Formula & Symmetry & System & lab value & Method & Remark & Result \\
\hline
MgO$_{3}$Zn$_{2}$ & Imm2, no. 44 & (010) facet, film 19.4 angstroms in thickness & MgO3Zn2 (alloy, P63mc): band gap 3.99 eV (film, optical transmission) & PBE0@PBE & - & calculated E$_{g}$ 4.02 eV \\
Cd$_{2}$MgO$_{4}$Zn & Amm2, no. 38 & - & - & GGA-PBE & - & effective mass of electrons 0.12 mₑ \\
CdGeLi$_{2}$O$_{4}$ & C222$_{1}$, no. 20 & - & - & GGA-PBE & - & effective mass of electrons 0.41 mₑ \\
LaSb2As3 & Amm2 & Sn substituting for As (next to 6 Sb), under +1.5% of biaxial strain in the (10-10) plane (on the ordered crystal's own axes), 8.33% Sn & - & GGA-PBE & - & DOS within ~0.4 eV of E$_{F}$ 0.426 states/eV per atom \\
MoSe$_{4}$Te$_{4}$Ti$_{3}$ & P3m1, no. 156 & bismuth dopant on a tellurium site (site 1 of 4), Bi doping level: 25% & - & rev-vdW-DF2 & - & DOS within ~0.4 eV of E$_{F}$ 0.559 states/eV per atom \\
As$_{3}$Ga$_{4}$In$_{2}$P$_{3}$ & Cm, no. 8 & - & - & GW (G0W0 from PBE) & - & calculated E$_{g}$ 1.24 eV \\
Ti3VO8 & Pm & neutral O vacancy (site 6 of 8), 24-atom cell, from the pure elements & - & DFT-LDA & doubtful: it includes the strain energy of another functional's geometry & E$_{form}$ 6.22 eV \\
WTi3Si4 & Pmm2 & neutral Si-on-W antisite, 32-atom cell, from the pure elements & - & PET-OMAD-S (machine-learned potential) & - & E$_{form}$ 0.40 eV \\
Cs2PbSnBr4Cl2 & I4/mmm & - & - & r²SCAN & doubtful: the cell and its end members may not have kept one structure & energy relative to the composition-weighted average of Cs$_{2}$PbSnBr$_{6}$ and Cs$_{2}$PbSnCl$_{6}$ in their Fm-3m forms 1.410 meV atom⁻¹ \\
Al$_{3}$Ga$_{2}$InP$_{6}$ & Cm, no. 8 & - & - & r²SCAN & doubtful: it includes the strain energy of another functional's geometry & ΔE$_{f}$ -0.60 eV atom⁻¹ \\
GeN$_{2}$Zn & P3m1, no. 156 & - & GeN2Zn (Pna21): band gap 3.2 eV & revPBE & - & calculated E$_{g}$ 0.00 eV \\
GeIn$_{2}$O$_{7}$Si & Cm, no. 8 & - & - & PBEsol+D3(BJ) & - & hole eff. mass (directional harmonic avg.) 1.908 mₑ \\
HfN$_{6}$Nb$_{3}$Ta$_{2}$ & Cm, no. 8 & - & - & GGA-PBE & doubtful: the cell and its end members may not have kept one structure & energy relative to the composition-weighted average of HfNb$_{5}$N$_{6}$ and HfTa$_{5}$N$_{6}$ in their C2/m forms -6.557 meV atom⁻¹ \\
MnN$_{2}$V & R-3m, no. 166 & (11-20) facet, film 4.3 angstroms in thickness & - & GGA-PBE & - & average nearest-neighbor distance ⟨d$_{NN}$⟩ 1.980 Å; z$_{max}$ − z$_{min}$ of the slab's atomic positions 2.865 Å; shortest interatomic contact 1.908 Å \\
Hf3Ti3C2N4 & Cm & Sn substituting for Ti (next to 1 C and 5 N), 1 in 9 & - & SevenNet-0 (machine-learned potential) & - & substitution energy 5.33 eV \\
SrMg2N2 & P-3m1 & (11-20) surface, 3.6 Å film & - & GGA-PBE & - & E$_{surf}$ 1.17 J m⁻² \\
HSi$_{4}$ & - & 2D slab, outermost H replaced by Br & - & GGA-PBEsol & - & ionization potential 5.27 eV \\
tetragonal O$_{3}$PbTi & - & neutral lead vacancy defect, 30-site supercell & - & HSE & - & calculated widest gap in the density of states around E$_{F}$ 1.439 eV; calculated electronic gap between occupied and empty levels 1.377 eV \\
CNZr$_{2}$ & Pmmm, no. 47 & sulfur dopant on a nitrogen site, biaxially strained by +3% in the (100) plane ({110} in cubic notation), substituted fraction 1/8 & - & GGA-PBE & - & DOS within ~0.4 eV of E$_{F}$ 0.269 states/eV per atom \\
ordered AlAs$_{0.5}$P$_{0.5}$ & P-4m2, no. 115 & - & - & GGA-PBE & doubtful & average ε$_{∞}$ 8.791; orientationally averaged refractive index in the long-wavelength limit 2.965 \\
Cl$_{2}$P$_{2}$TiZr & - & 2D slab & - & DFT-LDA & doubtful & CBM depth below vacuum 4.89 eV \\
ordered TaAs$_{0.5}$P$_{0.5}$ & Imm2, no. 44 & hafnium dopant on a tantalum site (next to 2 As and 4 P), Hf doping level: 5.56% & - & GGA-PBE & - & DOS within ~0.4 eV of E$_{F}$ 0.225 states/eV per atom \\
KNi$_{2}$Se$_{2}$ & I4/mmm, no. 139 & neutral potassium vacancy defect, 25-site supercell & - & GGA-PBEsol & - & average outward relaxation of the first-neighbor shell around the defect -0.015 Å; displacement d$_{max}$ of the most displaced host atom 0.097 Å \\
HfO$_{8}$SiZr$_{2}$ & Cmm2, no. 35 & neutral oxygen vacancy defect (site 2 of 4), 24-atom cell, chemical potentials of the pure elements & - & MACE-MPA-0 (machine-learned potential) & - & E$_{form}$ 6.03 eV \\
TiInO3 & R3c & - & - & MACE-MPA-0 (machine-learned potential) & doubtful: the cell and its end members may not have kept one structure & energy relative to the composition-weighted average of In$_{2}$O$_{3}$ and Ti$_{2}$O$_{3}$ in their R-3c forms 54.82 meV atom⁻¹ \\
GaInS$_{3}$ & R3c, no. 161 & - & - & r²SCAN & - & effective mass of electrons 0.10 mₑ \\
FePd & R-3m, no. 166 & (11-20) facet, film 5.3 angstroms in thickness & - & GGA-PBE & - & E$_{vac}$ − E$_{F}$ 4.21 eV \\
ordered Mg$_{0.75}$Zn$_{0.25}$O & P4/mmm, no. 123 & (110) facet, film 8.5 angstroms in thickness & - & r²SCAN & - & CBM depth below vacuum 1.93 eV \\
NaSbZn & - & slab model of the (100) surface, thickness of about 9 Å, with substitution of the outermost Zn by Mg & - & GGA-PBE & - & ionization potential 3.44 eV \\
MoSiC2 & R3m & (11-20) surface, 6.2 Å film & - & PET-OMAD-S (machine-learned potential) & - & E$_{surf}$ 2.15 J m⁻² \\
hexagonal B$_{2}$Mg & - & (11-20) facet, film 10.6 angstroms in thickness & - & vdW-DF-cx & - & DOS within ~0.2 eV of E$_{F}$ 0.297 states/eV per atom \\
ordered In$_{0.25}$Al$_{0.75}$N & P3m1, no. 156 & carbon dopant on a nitrogen site (site 3 of 8), C doping level: 12.5% & - & GGA-PBEsol & - & length of lattice vector a 3.194 Å; c-axis lattice parameter 21.29 Å; ⟨d$_{NN}$⟩ (dopant site, 4-fold coordination) 2.112 Å; ΔV$_{atom}$/V$_{atom}$ 0.905 % \\